DFT results

[r2SCAN] Ba4Ta2O9 (P321): volume = 17.3 Å3/atom [lab value: Ba4Ta2O9 (P63/m): volume = 17.83 Å³/atom (diffraction)]
[r2SCAN+rVV10] Bi₂Po (#11): volume = 39.1 Å3/atom
[optB86b-vdW] antifluorite Li₂Te: volume = 22.8 Å3/atom [lab value: volume = 22.93 Å³/atom (diffraction)]
[r2SCAN] AuReN₂(203) (#131): surface energy σ = 0.49 J/m²
[r2SCAN] Mg36Hf4BiN3 (P-3m1): net magnetic moment μ = 0.00 Bohr magnetons per atom
[HSE06 (on a learned potential's structures, which DFT didn't relax again where its forces were small, with any size correction from that potential's own relaxations, and in HSE06's lattice)] Mg₃(AsO₄)₂ (#212), ion: Cu, by: interstitial, directions: 1 (remark: here with no correction for the supercell's size): HSE06-calculated migration energy Em of Cu_i along the easiest route = 1.28 eV
[r2SCAN] B₅C₃N₄ (#166): net magnetic moment μ = 0.00 Bohr magnetons per atom
[r2SCAN+rVV10] Li₆W₂Te₃Se₄ (#5): modulus of elasticity in shear = 14 GPa, modulus of elasticity in tension = 38 GPa
[r2SCAN+rVV10] Zn₂GeTe₄ (#164): ρ = 5.82 g/cm³, energy above the convex hull of competing phases = 171 meV/atom, energy of cohesion = 2.65 eV/atom, Fermi-level density of states = 0.54 per eV per atom
[r2SCAN] CoNbO4 (C2/m): enthalpy of formation = -2.20 eV/atom
[r2SCAN] Hf₂₆Ta₂Mo₄C₁₉N₁₃ (#123), neutral V_N, N-rich conditions: defect formation energy = 0.72 eV
[r2SCAN] Ba₃GaN₃ (#63), neutral V_N: change in total cell magnetization due to one vacancy = 0.00 μB
[RPA on RPBE's orbitals, for r2SCAN's lowest face] Pd₂CuAl (#139): γ_RPA = 1.82 J/m²
[r2SCAN] HoAuO₂ (#194): bulk modulus B = 132 GPa
[r2SCAN+U+rVV10] NaNi₂AlO₆ (#63): volume = 11.1 Å3/atom
[r2SCAN] Rb₂BaSiO₄ (#198): net magnetic moment μ = 0.00 Bohr magnetons per atom